First-principles data

RbMgSb (space group P6_3/mmc) / HSE06 / calculated band gap: 1.43 eV
HgGa4As4Se (space group R3m) / HSE06 / calculated band gap: 0.99 eV
ThSiTe (space group I4/mmm) / HSE06 / calculated band gap: 0.00 eV
ordered Sr0.5Ca0.5Cu2 (space group Imm2) / r²SCAN / calculated band gap: 0.00 eV
double perovskite Ba2ScTaO6 (space group Fm-3m) / HSE06 / calculated band gap: 4.70 eV [experiment: band gap 4.66 eV (powder, diffuse reflectance)]
KLaNb4O12 (space group Amm2) / HSE06 / calculated band gap: 3.45 eV
ZnV7O17 (space group C2/m) / r2SCAN+U / calculated band gap: 1.29 eV
CsCuF4 (space group Cmc2_1) / HSE06 / calculated band gap: 4.05 eV
MgGaAlSnN4 (space group I-4) / HSE06 / calculated band gap: 2.92 eV
LiCa4YMg2S8 (space group C2/m) / DD-r2SCANH with spin-orbit coupling / calculated band gap: 4.03 eV
KNaMnAs2O6 (space group P2_1) / r2SCAN+U / calculated band gap: 3.41 eV
Au3TaSe4 (space group P-43m) / HSE06 with spin-orbit coupling / calculated band gap: 1.28 eV